Q: What does HSE06 give for orthorhombic V$_{2}$O$_{5}$ (vanadium(V) oxide) [Cmcm, No. 63]?
A: The computed lowest direct bandgap is 3.95 eV and the computed E$_{g}$ (with SOC) is 3.70 eV.
Experiment gives V2O5 (Pmmn) a smallest direct gap of 2.3 eV (powder, diffuse reflectance) and a band gap of 2.34 eV.

Task: estimate the r2SCAN+rVV10 result for tetragonal Ca$_{3}$LaSe$_{4}$ [I4/mmm, No. 139].
Answer: light transmittance τ$_{v}$ of a 10 nm layer 91 %, hyperbolic spectral bandwidth Δ(ħω) 0.00 eV and average imaginary part of the interband relative permittivity (800–2500 nm) 0.52

Task: estimate the r2SCAN result for cubic Y$_{2}$Bi$_{2}$O$_{7}$ [Fd-3m, No. 227].
Answer: net μ$_{spin}$ (SOC) 1.04 μB per formula unit

Q: What does r2SCAN give for TiMoB2 [Pmc21]?
A: The number of electrons in occupied 3d states per Ti atom is 2.8, the occupied Ti 3d band centre relative to E$_{F}$ is -2.58 eV, the number of electrons in occupied 4d states per Mo atom is 5.2, the occupied Mo 4d band centre relative to E$_{F}$ is -3.14 eV, the number of electrons in occupied 2p states per B atom is 2.5 and the occupied B 2p band centre relative to E$_{F}$ is -4.43 eV.

Q: What does r2SCAN give for EuLuCuS3 [Cmcm]?
A: The electron m* (∥ a) is 0.47 m_0, the electron effective mass along c is 1.3 m_0 and the m$_{e}$*[010] is 1.4 m_0.

Task: estimate the r2SCAN shifted to the HSE06 gap result for monoclinic Li$_{4}$Ca$_{3}$Sn$_{2}$N$_{6}$ [C2/m, No. 12].
Answer: computed energy difference ΔE (absorption onset minus band gap) 0.16 eV, energy at which direct absorption first reaches 10 per micrometre 3.40 eV, direct absorption coefficient at 589 nm 0.00 per μm and photovoltaic efficiency limit of a 0.5 μm film from direct optical transitions 10.6 %

Q: What does r2SCAN give for rhombohedral LaY$_{3}$Co$_{8}$ [R3m, No. 160]?
A: The average QTAIM charge of La is 1.02 e, the average QTAIM charge of Y is 1.47 e and the average QTAIM charge of Co is -0.68 e.

Task: estimate the r2SCAN result for Y4IrAl12 [Im-3m].
Answer: average QTAIM charge of Y 1.39 e, average QTAIM charge of Ir -4.22 e and average QTAIM charge of Al -0.11 e

Q: What does r2SCAN give for orthorhombic Sr$_{3}$InAlSi$_{2}$ [Imm2, No. 44]?
A: The Sr 4d projected DOS at the Fermi level (states/eV per Sr atom) is 0.33, the In 5s projected DOS at the Fermi level (states/eV per In atom) is 0.034, the In 5p projected DOS at the Fermi level (states/eV per In atom) is 0.21, the Al 3p projected DOS at the Fermi level (states/eV per Al atom) is 0.21 and the Si 3p projected DOS at the Fermi level (states/eV per Si atom) is 0.15.

Task: estimate the r2SCAN result for Li2LaGdF8 [I-4].
Answer: EFG V$_{zz}$ (La) -8.61 ×10²¹ V/m², lanthanum electric field gradient (EFG) asymmetry parameter 0.00, absolute value of eQV_zz/h at the lanthanum nucleus 42.9 MHz, highest La NQR frequency 9.19 MHz, EFG V$_{zz}$ (Gd) -5.84 ×10²¹ V/m² and gadolinium electric field gradient (EFG) asymmetry parameter 0.00

Q: What does r2SCAN give for monoclinic La$_{2}$Sc$_{3}$Si$_{4}$ [P2$_{1}$/c, No. 14]?
A: The density of states at the Fermi level is 0.82 per eV per atom.

Q: What does r2SCAN give for orthorhombic Y$_{6}$Ag$_{5}$Bi [Immm, No. 71]?
A: The reflectance at a wavelength of 450 nm is 40 %, the reflectance at a wavelength of 550 nm is 43 %, the reflectance at a wavelength of 633 nm is 49 % and the reflectance at a wavelength of 650 nm is 50 %.